DFT results

Formula & Space group & Case & Method & Theoretical smallest direct gap [eV] & experimental value \\
\hline
1T-HfSe2 & - & - & PBE0@PBE & 2.952 & smallest direct gap 2.02 eV (1T, reflectivity) \\
HgZnF4 & Cmmm & (100) surface, 14.0 Å film & PBE0@PBE & 4.332 & - \\
Cd2SbPS6 & Cm & sheet, 2 layers & PBE+D3(BJ) & 1.393 & - \\
orthorhombic tridymite (SiO2) & C2221 & (110) surface, 4.4 Å film & HSE06@PBE & 7.243 & bulk SiO2 (P42/mnm): optical gap 8.75 eV (single crystal, 290 K, optical absorption threshold) \\